Ga4BP4Sb (space group R3m, rhombohedral), under an applied pressure of 6 GPa | r2SCAN | change in volume: -6.210 %
Lu2O3 (space group R-3, rhombohedral) | PET-OMAD-S+D3(BJ) (machine-learned potential) | volume: 14.1 Å³/atom; vs lab value: Lu2O3 (I213): volume = 14.02 Å³/atom (diffraction)
YLuV2Se8 (space group I-4, tetragonal), under biaxial strain of +1.5% in the (001) plane | r2SCAN | lattice constant a: 6.487 Å | lattice constant c: 14.30 Å | density: 5.507 g/cm³ | mean distance to the nearest neighbour: 2.410 Å | shortest distance from V to its first shell of neighbours: 2.300 Å | longest distance from V to its first shell of neighbours: 2.304 Å
NbWSiC3 (space group P3m1, trigonal), under biaxial strain of +1.6% in the (10-10) plane | PET-OMat-S (machine-learned potential) | volume: 12.8 Å³/atom
TaMn4Ru (space group F-43m, cubic) | MACE-MPA-0 (machine-learned potential) (remark: without LO-TO splitting) | highest zone-center phonon frequency: 153 cm-1
LuYPd4Al2 (space group P-6m2, hexagonal) | PBEsol | formation energy: -0.94 eV/atom
Ag2ZnPbS4 (space group I-4, tetragonal), under biaxial strain of -0.5% in the (001) plane | HSE06 | calculated smallest direct gap: 0.807 eV | energy relative to the unstrained cell: 0.192 meV/atom | mean in-plane stress, positive in tension: -0.255 GPa
MgRh5 (space group R32, rhombohedral), under biaxial strain of -2.4% in the (0001) plane | PBEsol | density of states within about 0.2 eV of the Fermi level: 1.374 states/eV per atom | energy relative to the unstrained cell: 22.30 meV/atom | mean in-plane stress, positive in tension: -11.54 GPa
hexagonal Sc3In | r2SCAN | density of states within about 0.2 eV of the Fermi level: 1.780 states/eV per atom
TaNb2W2Ti (space group Cmmm) | PET-OMAD-S (machine-learned potential) | shear modulus (Hill average): 31.94 GPa | Young's modulus (Hill average): 90.32 GPa | Poisson's ratio (Hill average): 0.414 | longitudinal speed of sound in a polycrystal: 4.092 km/s | transverse speed of sound in a polycrystal: 1.568 km/s | elastic Debye temperature: 207.3 K
MgZn2F6 (space group P-31m, trigonal) | rMS-RPBEl | formation energy: -2.48 eV/atom
GaSi2HS (space group P3m1, trigonal) | rev-vdW-DF2 | volume: 19.4 Å³/atom
Ca4BiTe2Br (space group I4/mmm) | GW (G0W0@HSE06) | calculated band gap: 2.38 eV
cubic double perovskite Pb2InNbO6 | r2SCAN | lowest optical phonon at the zone centre (negative if imaginary): -175.1 cm⁻¹ | mean electronic relative permittivity: 6.162 | long-wavelength refractive index (mean over directions): 2.482 | birefringence (extraordinary less ordinary index): 0.000
In2GeSTe2 (space group P3m1, trigonal) | HSE06 | lowest optical phonon at the zone centre (negative if imaginary): 40.88 cm⁻¹
AgNaSn2Cl6 (space group R3) | WC | volume: 26.6 Å³/atom
BaRhSiO6 (space group P312, trigonal) | PBEsol (remark: doubtful) | shear modulus (Hill average): 36.89 GPa | Young's modulus (Hill average): 99.38 GPa | elastic constant C11: 212.5 GPa | elastic constant C12: 120.7 GPa | elastic constant C13: 60.86 GPa | elastic constant C33: 126.9 GPa
CaCdSi (space group P4/nmm, tetragonal) | AM05 | calculated band gap: 0.00 eV
IrB (space group P-6m2) | WC | density of states within about 0.2 eV of the Fermi level: 0.402 states/eV per atom | mean Fermi velocity: 4.444 10⁵ m/s
TiPt2Se4Te2 (space group P-3m1) | PBEsol+DMFT | largest lasting moment of a d shell in the paramagnet: 0.286 μB | largest instantaneous moment of a d shell: 1.487 μB | mass enhancement of the quasiparticles: 1.243
ZnGa2SeS3 (space group Cm, monoclinic) | SevenNet-0 (machine-learned potential) | formation energy: -0.70 eV/atom
Zr2WSi6 (space group C222, orthorhombic) | PBEsol | density of states within about 0.2 eV of the Fermi level: 0.241 states/eV per atom | shear modulus (Hill average): 125.8 GPa | Young's modulus (Hill average): 301.5 GPa | Poisson's ratio (Hill average): 0.199 | longitudinal speed of sound in a polycrystal: 7.158 km/s | transverse speed of sound in a polycrystal: 4.389 km/s
MoPt3Zn2 (space group P4/mmm, tetragonal) | r2SCAN+SOC | density of states within about 0.4 eV of the Fermi level: 0.423 states/eV per atom
CaY2Al9 (space group R-3m) | r2SCAN | phonon-limited resistivity at 300 K: 33.6 μΩ cm
NaCaLuH6 (space group P-6, hexagonal), (0001) biaxial strain, ε∥ = -1.5%, ε⊥ = 0 | HSE06 | calculated band gap: 4.22 eV
BeZnTe2 (space group P3m1, trigonal), under biaxial strain of -0.75% in the (0001) plane | PET-OMat-S (machine-learned potential) | mean lattice thermal conductivity at 300 K: 18.30 W/(m K) | lattice thermal conductivity across the c axis at 300 K: 19.52 W/(m K) | lattice thermal conductivity along the c axis at 300 K: 15.85 W/(m K) | mean lattice thermal conductivity at 300 K with a single isotope of each element: 19.77 W/(m K)
B2PSb (space group R3m, rhombohedral) | PET-OMAD-S (machine-learned potential) | volume: 14.6 Å³/atom
KBr2 (space group C2/m), +1.5% biaxial strain in the (100) plane | PBEsol | volume: 40.9 Å³/atom
Ti2RuZn (space group P4/mmm, tetragonal) | HSE06 | volume: 14.8 Å³/atom
MgSiF6 (space group Fm-3m) | SevenNet-0 (machine-learned potential) | bulk modulus: 88 GPa
Mg2Zn3Al (space group R-3m), +1.6% biaxial strain in the (0001) plane | r2SCAN | volume: 17.0 Å³/atom
Au3Ag4 (space group Immm, orthorhombic) | LDA (remark: doubtful: it includes the strain energy of another functional's geometry) | formation energy: -0.03 eV/atom